Calculated properties

| Compound | Space group | Case | experiment | Theory | Remark | Result |
|---|---|---|---|---|---|---|
| NbV2In | Ama2 | +0.75% (001) biaxial strain | - | revTPSS | - | electronic density of states near the Fermi level (within about 0.2 eV) 1.317 states/eV per atom |
| WMoO5 | I4mm | - | - | PBEsol | - | electronic density of states near the Fermi level (within about 0.2 eV) 0.398 states/eV per atom |
| TaNb3C4 | C2/m | on the lattice of TaNb3N4 | - | LAK | - | electronic density of states near the Fermi level (within about 0.2 eV) 0.323 states/eV per atom |
| Pb2GeSi5 | Cmm2 | - | - | PBEsol | doubtful | electronic density of states near the Fermi level (within about 0.2 eV) 0.070 states/eV per atom |
| HfZr2N3 | P-3m1 | uniaxial [0001] strain of +1.5% | - | PBEsol | - | electronic density of states near the Fermi level (within about 0.2 eV) 0.311 states/eV per atom |
| Cr3CN2 | Immm | - | - | PBEsol | - | electronic density of states near the Fermi level (within about 0.2 eV) 0.799 states/eV per atom; degree of spin polarisation around EF 35.20 %; largest local magnetic moment (spin contribution) 1.504 μB |
| L10 NiFe | P4/mmm | - | Fe0.5Ni0.5 (alloy, Fm-3m): ordered moment 2.54 μB (single crystal, for Fe, 300 K, disordered, neutron scattering) | SCAN | - | electronic density of states near the Fermi level (within about 0.2 eV) 0.581 states/eV per atom; Fermi velocity averaged over the Fermi surface 5.206 10⁵ m/s; degree of spin polarisation around EF -50.50 %; largest local magnetic moment (spin contribution) 2.851 μB |
| Fe2Co5 | I4/mmm | -0.5% (001) biaxial strain | - | LDA | doubtful | electronic density of states near the Fermi level (within about 0.2 eV) 1.534 states/eV per atom; degree of spin polarisation around EF -11.33 %; largest local magnetic moment (spin contribution) 1.318 μB; strain energy 0.694 meV atom⁻¹; average in-plane stress (tensile positive) -2.248 GPa |
| GaAl2 | P-3m1 | - | - | PBEsol | - | electronic density of states near the Fermi level (within about 0.2 eV) 0.387 states/eV per atom; Fermi velocity averaged over the Fermi surface 14.36 10⁵ m/s |
| SrHg | Pm-3m | - | - | r2SCAN | - | electronic density of states near the Fermi level (within about 0.2 eV) 0.622 states/eV per atom; Fermi velocity averaged over the Fermi surface 6.775 10⁵ m/s; Hill shear modulus 17.40 GPa; polycrystalline Young's modulus (Hill) 44.24 GPa; second-order elastic constant C11 51.00 GPa; second-order elastic constant C12 22.90 GPa |
| Fe3Se4 | C2/m | -0.8% biaxial strain in the (010) plane | unstrained Fe3Se4 (monoclinic Cr3S4 type, C2/m): ordered moment 2.27 μB (powder, for Fe, 4.2 K, neutron diffraction) | PBEsol | - | electronic density of states near the Fermi level (within about 0.2 eV) 0.890 states/eV per atom; degree of spin polarisation around EF -20.30 %; largest local magnetic moment (spin contribution) 1.190 μB |
| PrOCl | P4/nmm | -3% (001) biaxial strain | - | LDA | - | electronic density of states near the Fermi level (within about 0.2 eV) 3.207 states/eV per atom; degree of spin polarisation around EF 100 %; largest local magnetic moment (spin contribution) 1.891 μB; strain energy 14.04 meV atom⁻¹; average in-plane stress (tensile positive) -4.845 GPa |
| PtNi3Ti2Si2 | Pm | -1.2% uniaxial strain along [001] | - | PBE | - | electronic density of states near the Fermi level (within about 0.2 eV) 0.477 states/eV per atom; strain energy 0.615 meV atom⁻¹; uniaxial stress (tension positive) -1.072 GPa |
| hexagonal close-packed Ir | - | +2% (0001) biaxial strain | - | PBEsol | - | electronic density of states near the Fermi level (within about 0.2 eV) 1.262 states/eV per atom; average in-plane stress (tensile positive) 12.38 GPa |
| layered perovskite Sr2RuO4 | I4/mmm | -2.25% biaxial strain in the (001) plane | - | vdW-DF-cx | - | electronic density of states near the Fermi level (within about 0.2 eV) 0.409 states/eV per atom |
| Mn3ZnN | Pm-3m | -3% biaxial strain in the (001) plane | unstrained Mn3ZnN (cubic, Pm-3m): ordered moment 1 μB (for Mn, 4.2 K, Mn II site) | r2SCAN | - | electronic density of states near the Fermi level (within about 0.2 eV) 0.600 states/eV per atom; degree of spin polarisation around EF -24.19 %; largest local magnetic moment (spin contribution) 2.831 μB |